{"compound": "NbO5As", "space_group": "Pna21", "method": "r2SCAN", "ratio of bulk modulus to shear modulus": 1.38, "longitudinal elastic wave velocity (vl) [km s⁻¹]": 5.35, "vt [km s⁻¹]": 3.24, "Debye velocity [km s⁻¹]": 3.59, "T_Debye [K]": 430, "κL,min [W/m·K]": 1.1}
{"compound": "K6IBr3Cl2", "space_group": "C2/m", "method": "r²SCAN+rVV10", "enthalpy of formation [eV/atom]": -2.02}
{"compound": "GaZnAu2Sr", "space_group": "I-4m2", "method": "r2SCAN", "shear modulus G [GPa]": 16.3, "Young's modulus E [GPa]": 45.7, "Poisson's ratio": 0.40, "ρ_calc [g/cm^3]": 9.50, "B [GPa]": 73.7, "universal anisotropy index A^U": 0.88}
{"compound": "C12H16Br2N2Na2O7S2", "space_group": "C2", "method": "r²SCAN+rVV10", "atomic volume [A^3/atom]": 11.0, "experiment": "volume 11.92 Å³/atom (293 K, diffraction)"}